{"formula": "TiTaW", "sg": "P3m1, trigonal", "xc": "r2SCAN+D3(BJ)", "volume [Å³ per atom]": 16.5}
{"formula": "BaPt4Si4", "sg": "I4/m", "xc": "GGA-PBEsol", "density of states N(E) averaged over approximately EF ± 0.2 eV [states/eV per atom]": 0.286, "arithmetic mean of the Voigt and Reuss shear moduli [GPa]": 50.69, "modulus of elasticity (Hill average) [GPa]": 135.4, "elastic constant C11 [GPa]": 189.5, "elastic constant C12 [GPa]": 110.8, "elastic constant C13 [GPa]": 86.08}
{"formula": "ordered GaSe₀.₅S₀.₅", "sg": "P2/m, monoclinic", "case": "sheet, 1L nanosheet", "xc": "LDA", "conduction band minimum below the vacuum level [eV]": 4.19}
{"formula": "Pt₇Ni₂", "sg": "P3̄1m, trigonal", "xc": "EAM (force field)", "arithmetic mean of the Voigt and Reuss shear moduli [GPa]": 70.36, "modulus of elasticity (Hill average) [GPa]": 193.8, "elastic constant C11 [GPa]": 373.6, "elastic constant C12 [GPa]": 222.1, "elastic constant C13 [GPa]": 200.2, "elastic constant C33 [GPa]": 376.8}
{"formula": "Fe₆Ga₂Al", "sg": "C2/m, monoclinic", "case": "neutral Al-on-Ga antisite, 27-atom supercell", "xc": "r²SCAN", "average outward relaxation of the first-neighbor shell around the defect [Å]": 0.003, "greatest distance moved by any host atom [Å]": 0.023}
{"formula": "ordered Hg₀.₂₅Zn₀.₇₅Te", "sg": "Pmm2, orthorhombic", "case": "neutral F interstitial defect, 32-atom supercell, referenced to the pure elements", "xc": "r²SCAN", "formation enthalpy [eV]": -1.98}
{"formula": "HfCo₂Al₅", "sg": "I4/mmm, tetragonal", "case": "Pt at the Co position, substitution level 1/8", "xc": "r²SCAN", "ΔE_sub [eV]": -1.05}
{"formula": "Pt₄TiSi₃", "sg": "Cmm2, orthorhombic", "xc": "r²SCAN", "remark": "doubtful: the cells may differ in a second way, such as a distortion that only some of them made, so their differences needn't come from the stated change", "density of states N(E) averaged over approximately EF ± 0.4 eV [states/eV per atom]": 0.352}
{"formula": "Ag2N2C2SO", "sg": "Pm", "xc": "r2SCAN+D3(BJ)", "nearest-neighbor distance averaged over S atoms [Å]": 1.587}
{"formula": "MgCd2Zn2Se5", "sg": "R3m", "case": "neutral Cd vacancy (site 1 of 2), 40-atom cell, from the pure elements", "xc": "SCAN+rVV10", "remark": "doubtful: it includes the strain energy of another functional's geometry", "formation enthalpy [eV]": 3.51}
{"formula": "NiGa5", "sg": "I4/mcm", "case": "Co substituting for Ni, 1 in 4", "xc": "GGA-PBEsol", "remark": "doubtful", "ΔE_sub [eV]": 0.08}
{"formula": "ZrSn2Se6", "case": "P substituting for Se in a sheet, 1 in 24", "xc": "HSE", "ΔE_sub [eV]": 2.31}
{"formula": "Zr₃Pt₃Zn₂Ga", "sg": "Amm2, orthorhombic", "xc": "GGA-PBEsol", "E_form [eV atom⁻¹]": -0.89}
{"formula": "Cs2LaBiSe4", "sg": "P2/m", "xc": "WC", "E_form [eV atom⁻¹]": -1.29}
{"formula": "ScTa₂Ru", "sg": "Immm, orthorhombic", "xc": "HSE", "density of states N(E) averaged over approximately EF ± 0.2 eV [states/eV per atom]": 0.577, "average electron speed at the Fermi level [10⁵ m/s]": 4.587}
{"formula": "WCo₂Ni", "sg": "P4/mmm, tetragonal", "case": "neutral W-on-Ni antisite, 32-atom supercell, referenced to the pure elements", "xc": "PET-OMat-S (machine-learned potential)", "formation enthalpy [eV]": 0.73}
{"formula": "YCuOSe", "sg": "P4/nmm, tetragonal", "xc": "r²SCAN", "a-axis length [Å]": 3.871, "unit-cell parameter c [Å]": 8.739, "measured": "a = 3.881, c = 8.743 Å"}
{"formula": "Ga₆N₄PAs", "sg": "P3m1, trigonal", "case": "Fe at the Ga position (site 5 of 6), substitution level 1/18", "xc": "B1WC", "remark": "doubtful: the moment doesn't fit the electron count, so bands are partly filled on this k-mesh", "net spin magnetization integrated over the cell [μ_B]": 4.5, "max. atomic spin moment ms [μ_B]": 3.780}
{"formula": "S (elemental sulfur)", "sg": "P3₂21, trigonal", "xc": "PET-OMAD-S+D3(BJ) (machine-learned potential)", "remark": "doubtful: it relaxed to a cell whose proportions differ from the given one's by over 8%", "bulk modulus K [GPa]": 28, "measured": "S (orthorhombic, Fddd): bulk modulus 7.7 GPa"}
{"formula": "Co₄Pt₃Pd", "sg": "P4/mmm, tetragonal", "case": "Ir at the Pt position (site 1 of 2), with 8.33% iridium", "xc": "GGA-PBEsol", "a-axis length [Å]": 2.655, "unit-cell parameter c [Å]": 14.61, "avg. dopant–NN distance (12 neighbors) [Å]": 2.605, "change in average atomic volume [%]": -0.078}
{"formula": "Ca3ZnAl3Sn2", "sg": "P31m", "case": "Sb substituting for Sn, 1 in 12", "xc": "HSE", "ΔE_sub [eV]": -0.58}
{"formula": "VSnS₄", "sg": "C2/m, monoclinic", "case": "sheet, 1L nanosheet", "xc": "rVV10", "cleavage energy [J m-2]": 0.40}
{"formula": "SbSeCl", "sg": "R3̄m, rhombohedral", "xc": "TASK", "me* [mₑ]": 0.32}
{"formula": "ordered Si₀.₅Ge₀.₅", "sg": "R3, rhombohedral", "case": "neutral Ge vacancy (next to 2 Ge and 2 Si), 32-atom supercell", "xc": "GGA-PBEsol", "density of states N(E) averaged over approximately EF ± 0.4 eV [states/eV per atom]": 0.210}
{"formula": "InGa₅Te₄S₂", "sg": "Cm, monoclinic", "case": "sheet, 3-layer slab", "xc": "r2SCAN+D3(BJ)", "me* [mₑ]": 0.32}
{"formula": "ordered Ga₀.₆₂₅Al₀.₃₇₅N", "sg": "Pm, monoclinic", "case": "In at the Ga position (site 2 of 5), with 10% indium", "xc": "r2SCAN+rVV10", "theoretical max. energy gap near EF [eV]": 2.702, "theoretical E_LUMO − E_HOMO [eV]": 2.702}
{"formula": "anti-ReO3-type trisodium nitride", "case": "neutral N vacancy, 32-atom supercell, N-rich conditions", "xc": "MS0", "formation enthalpy [eV]": -0.36}
{"formula": "TaCoCuAl", "sg": "P4mm, tetragonal", "case": "(110) face, d_slab = 6.0 Å", "xc": "r²SCAN", "surface energy σ [J m-2]": 2.09}
{"formula": "YMo₂Si₂C", "sg": "P4/mmm, tetragonal", "xc": "HSE", "density of states N(E) averaged over approximately EF ± 0.4 eV [states/eV per atom]": 0.361}
{"formula": "Zn₃Mo₂O₉", "sg": "P2₁/m, monoclinic", "case": "Te at the Mo position (site 2 of 2), substitution level 1/4", "xc": "GGA-PBEsol", "ΔE_sub [eV]": 5.05}
{"formula": "SnGe₂Se₂Te", "sg": "Cmc2₁, orthorhombic", "case": "(110) face, d_slab = 11.4 Å", "xc": "GGA-PBEsol", "conduction band minimum below the vacuum level [eV]": 3.68}
{"formula": "Bi5Sb3O14", "sg": "P-1", "xc": "GGA-PBEsol", "remark": "doubtful: the cell and its end members may not have kept one structure", "ΔH_mix relative to Bi₄O₇ (P1̄) and Sb₄O₇ (P1̄) [meV atom⁻¹]": -36.96}